- hexagonal Ti5MoN6 (titanium molybdenum nitride) [P-62m]: PET-OMat-S (machine-learned potential) atomic volume 9.8 Å3/atom
- Al5N4 [R-3m]: r2SCAN+D3(BJ) atomic volume 9.0 Å3/atom
- tetragonal Ag-Sn-In compound Ag4SnIn [P4/mmm]: HSE06 hybrid DFT atomic volume 19.8 Å3/atom
- orthorhombic Cs2PtCl2Br2 [Pmm2], -3% equibiaxial strain in (001): HISS atomic volume 38.5 Å3/atom
- rhombohedral V2GaN (vanadium gallium nitride) [R-3m]: r2SCAN meta-GGA atomic volume 11.7 Å3/atom
- monoclinic H4SnP2F2 [C2/m], -3% equibiaxial strain in (001): r2SCAN+D3(BJ) atomic volume 13.9 Å3/atom
- Mg2C [Fm-3m], +2.25% biaxial strain in the (110) plane: DFT-LDA atomic volume 13.3 Å3/atom
- rhombohedral Na2SrPbBr6 (sodium strontium lead bromide) [R3]: PET-OMAD-S (machine-learned potential) atomic volume 32.9 Å3/atom
- PbGe2Si7 [R3m]: r2SCAN meta-GGA atomic volume 22.3 Å3/atom
- MnAu2Ga [Fm-3m], +2.4% uniaxial strain along [110]: MACE-MPA-0 (machine-learned potential) atomic volume 16.8 Å3/atom
- trigonal Ga3NAs2 [P3m1], -1.2% equibiaxial strain in (10-10): DFT (PBEsol) atomic volume 18.5 Å3/atom
- trigonal CdMg2S3 (cadmium magnesium sulfide) [P3m1]: DFT-LDA atomic volume 23.1 Å3/atom
- monoclinic Cd3ZnO4 (cadmium zinc oxide) [Pm]: MACE-MPA-0 (machine-learned potential) atomic volume 15.7 Å3/atom
- InAl6N7 [R3m]: PET-OMat-S+D3(BJ) (machine-learned potential) atomic volume 11.1 Å3/atom
- SnRuGe [F-43m]: PET-OMat-S (machine-learned potential) atomic volume 19.8 Å3/atom
- CsGaH4 [F-43m]: r2SCAN+D4 atomic volume 20.0 Å3/atom
- TiO [P-6m2]: DFT (PBEsol) atomic volume 9.4 Å3/atom [observed: TiO (Fm-3m): volume = 9.11 Å³/atom (diffraction)]
- hexagonal Zr-Ir-Cu-Zn compound Zr3IrCu2Zn3 [P-62m]: HSE06 hybrid DFT atomic volume 16.4 Å3/atom
- FeSn [Cmmm]: r2SCAN meta-GGA atomic volume 18.4 Å3/atom [observed: FeSn (P6/mmm): volume = 18.15 Å³/atom (diffraction)]
- tetragonal Ni-Cu-Sn compound Ni2CuSn [I4/mmm]: HSE06 hybrid DFT (remark: doubtful: it relaxed to a cell whose proportions differ from the given one's by over 8%) atomic volume 13.0 Å3/atom [observed: Ni2CuSn (Fm-3m): volume = 13.05 Å³/atom (diffraction)]
- tetragonal W-Al compound WAl3 [P4/mmm]: OFR2 atomic volume 15.4 Å3/atom
- C11b Zr2Pd: r2SCAN+SOC atomic volume 20.0 Å3/atom [observed: volume = 19.87 Å³/atom (diffraction)]
- W2Co6Al3Cu [I4mm]: EAM (force field) atomic volume 13.5 Å3/atom
- tetragonal CaRhN (calcium rhodium nitride) [P42/mmc]: HISS atomic volume 16.2 Å3/atom